Computed values

At the DFT (r2SCAN) level, a neutral missing aluminum atom (next to 8 Al, 1 Nb and 3 Ti) in TiNbAl6 (C2/m, No. 12) (24 atoms/cell) shows an average outward relaxation of the first-neighbor shell around the defect of -0.032 Å and a maximum displacement of a host atom from its unrelaxed position of 0.101 Å. According to DFT (PBE), phosphorus substituting for tin in PtSnSe (P2_13, No. 198) (1 in every 8 substituted) has a theoretical HOMO-LUMO gap of 0.000 eV. According to WC, a (111)-oriented cubic barium fluoride surface (10.9 Å thick film) has a specific surface energy of 0.4 J/m². When the (111) surface of BaF2 (Fm-3m) is measured, the surface energy is 0.28 J/m² ((111) face, extrapolated to 0 K, cleavage or contact angle). At the HSE06@PBE level, a (110)-oriented ordered LiCl0.5Br0.5 surface (P4/mmm, No. 123) (10.7 Å thick film) shows a theoretical E_g^dir of 6.520 eV. According to PET-OMat-S (machine-learned potential), chromium monosilicide (CrSi) (P2_13, No. 198) has an atomic volume of 12 Å^3/atom. Experiment gives it a volume of 12.33 Å³/atom (diffraction). According to CHGNet 0.3.0 (machine-learned potential), a (110)-oriented chalcopyrite copper gallium diselenide surface (10.0 Å thick film) has a specific surface energy of 0.2 J/m². According to DFT (PBE), the (001) surface of Ag (Fm-3m) (8.1 Å film) (remark: doubtful: it includes the strain energy of another functional's geometry) has a specific surface energy of 0.9 J/m². Measurements on Ag (Fm-3m) find a mean surface energy of 1.14 J/m² (crystal-vapor). At the DFT (r2SCAN) level, neutral hydrogen at an interstitial site in wurtzite aluminum arsenide (P6_3mc, No. 186) (36 atoms/cell) shows a maximum displacement of a host atom from its unrelaxed position of 0.452 Å. At the Stillinger-Weber (force field) level, ordered CdS0.2Se0.4Te0.4 (R3m, No. 160) shows a polycrystalline shear modulus in the Voigt-Reuss-Hill approximation of 26.03 GPa, an E_Hill of 66.30 GPa, an elastic tensor component C11 of 83.48 GPa, an elastic tensor component C12 of 31.04 GPa, an elastic tensor component C13 of 29.46 GPa and an elastic tensor component C33 of 92.31 GPa. According to DFT (PBEsol), a (100)-oriented surface of hafnium oxide (HfO2) (P4_2/nmc, No. 137) (8.9 Å thick film) has a specific surface energy of 1.6 J/m². According to DFT (PBEsol), a (110)-oriented ordered Zr0.25Ti0.75N surface (P4/mmm, No. 123) (8.6 Å thick film) has a N(E) within ~0.2 eV of E_F of 0.451 states/eV per atom. According to hybrid DFT (HSE06), TiGeO4 (Cmmm, No. 65) has a theoretical maximum bandgap in the neighbourhood of the Fermi energy of 2.822 eV and a theoretical HOMO-LUMO gap of 2.822 eV. At the DFT (PBEsol) level, carbon substituting for nitrogen (site 5 of 5) in ordered In0.2Ga0.4Al0.4N (Cm, No. 8) (20% C-doped) shows a theoretical maximum bandgap in the neighbourhood of the Fermi energy of 0.789 eV and a theoretical HOMO-LUMO gap of 0.000 eV. According to DFT (PBEsol), Sn3SiO8 (Immm) has an electron band mass of 0.22 m_e. According to PET-MAD-S 1.6 (machine-learned potential), the (100) surface of anti-Ruddlesden–Popper Ca4As2O (I4/mmm) (4.5 Å film) has a specific surface energy of 0.8 J/m². According to DFT (PBEsol), tin substituting for antimony in Ga3PAsSb (P3m1, No. 156) (1 in every 4 substituted) (remark: doubtful: the moment doesn't fit the electron count, so bands are partly filled on this k-mesh) has a total magnetic moment per cell of 0.567 μ_B and a maximum site-projected spin moment of 0.101 μ_B.